{"formula": "As4Se3", "sg": "#62", "xc": "HSE06+D3(BJ)", "calculated VBM–CBM gap [eV]": 1.74}
{"formula": "Cu3AsS4", "sg": "I-42m", "xc": "HISS", "remark": "doubtful", "calculated VBM–CBM gap [eV]": 1.11, "experiment": "band gap = 1.2 eV"}
{"formula": "Mo3TiV2C6", "sg": "#156", "xc": "hybrid DFT (HSE06)", "calculated VBM–CBM gap [eV]": 0.00}
{"formula": "Y6C2NO3", "sg": "#12", "xc": "DFT (PBEsol)", "calculated VBM–CBM gap [eV]": 0.00}
{"formula": "alpha-Si3N4", "sg": "P31c", "case": "+2.25% shear strain between [0001] and [11-20]", "xc": "hybrid DFT (HSE06)", "calculated VBM–CBM gap [eV]": 6.09, "experiment": "unstrained Si3N4 (P31c): optical gap = 5.6 eV (powder, diffuse reflectance edge)"}
{"formula": "CuNiGaAl", "sg": "#99", "xc": "DFT (PBEsol)", "calculated VBM–CBM gap [eV]": 0.00}
{"formula": "TlSe-type InGaTe2", "sg": "#140", "case": "P = 1 GPa", "xc": "WC", "calculated VBM–CBM gap [eV]": 0.00}
{"formula": "MoN2F4", "sg": "#2", "case": "[100] axis strained uniaxially by -0.8%", "xc": "hybrid DFT (HSE06)", "calculated VBM–CBM gap [eV]": 2.16}
{"formula": "Zn6TaV3O16", "sg": "#8", "xc": "DFT (PBEsol)", "calculated VBM–CBM gap [eV]": 2.83}
{"formula": "SnGeSiO6", "sg": "P312", "xc": "DFT (LDA)", "calculated VBM–CBM gap [eV]": 2.32}
{"formula": "ZrFe4Au", "sg": "#216", "case": "biaxial ε_∥ = -1.5%, (001) plane", "xc": "hybrid DFT (HSE06)", "calculated VBM–CBM gap [eV]": 0.00}
{"formula": "Cs2Ba2AsSb", "sg": "#99", "case": "P = 0.5 GPa", "xc": "DFT (PBEsol)", "calculated VBM–CBM gap [eV]": 0.98}
{"formula": "TiNb2GaC3", "sg": "R3m", "xc": "OFR2", "calculated VBM–CBM gap [eV]": 0.00}
{"formula": "Na2HgSiS4", "sg": "#121", "case": "using the Ag2HgSiS4 cell parameters", "xc": "HISS+SOC", "calculated VBM–CBM gap [eV]": 3.10}
{"formula": "VZr2S6", "sg": "#162", "xc": "HSE12s", "remark": "doubtful: the run may have ended in a false, metastable or unconverged electronic or spin state", "calculated VBM–CBM gap [eV]": 0.00}
{"formula": "K2MoF5", "sg": "#123", "xc": "DFT (r2SCAN)", "remark": "not the ground state; doubtful: two programs disagree under PBEsol", "calculated VBM–CBM gap [eV]": 2.15}
{"formula": "body-centered cubic Ti", "xc": "DFT (PBEsol)", "calculated VBM–CBM gap [eV]": 0.00, "experiment": "band gap = 0 eV (β (bcc), metallic, no gap)"}
{"formula": "Sr3PbS4", "sg": "#47", "xc": "rev-vdW-DF2", "calculated VBM–CBM gap [eV]": 2.17}
{"formula": "FrK2I2Cl", "sg": "#8", "xc": "TM", "calculated VBM–CBM gap [eV]": 3.63}
{"formula": "LiTiRhPb", "sg": "#216", "xc": "DD-RSH-CAM", "calculated VBM–CBM gap [eV]": 1.15}
{"formula": "IrAuIn2", "sg": "#225", "xc": "M06-SX", "calculated VBM–CBM gap [eV]": 0.00}
{"formula": "TiWN2", "sg": "#141", "xc": "hybrid DFT (HSE06)", "calculated VBM–CBM gap [eV]": 0.00}
{"formula": "Sr2AlNbO6", "sg": "P4/mmm", "xc": "HSE12", "calculated VBM–CBM gap [eV]": 2.34}
{"formula": "elpasolite Cs2LiLaCl6", "sg": "Fm-3m", "xc": "GW (G₀W₀@HSE06)", "calculated VBM–CBM gap [eV]": 8.14}
{"formula": "Pb2MgI6", "sg": "#162", "xc": "DFT (LDA)", "calculated VBM–CBM gap [eV]": 2.33}
{"formula": "MgCdSi2Sb4", "sg": "#82", "xc": "DFT (r2SCAN)", "calculated VBM–CBM gap [eV]": 0.98}
{"formula": "Ga3AlBSb5", "sg": "#44", "xc": "vdW-DF-cx", "calculated VBM–CBM gap [eV]": 0.00}
{"formula": "KN3", "sg": "#166", "xc": "DD-r2SCANH", "calculated VBM–CBM gap [eV]": 7.77}
{"formula": "antiperovskite La3InO", "xc": "sX-LDA", "calculated VBM–CBM gap [eV]": 0.00, "experiment": "band gap = 0 eV (perovskite, a metal, no gap)"}
{"formula": "HfSe2IBr", "sg": "#5", "xc": "RS-DDH", "calculated VBM–CBM gap [eV]": 2.34}
{"formula": "CsHS", "sg": "#11", "case": "biaxial ε_∥ = +0.5%, (010) plane", "xc": "DD-RSH-CAM", "calculated VBM–CBM gap [eV]": 6.01}
{"formula": "Ba2Mg3Ge", "sg": "#166", "xc": "DFT (LDA)", "calculated VBM–CBM gap [eV]": 0.00}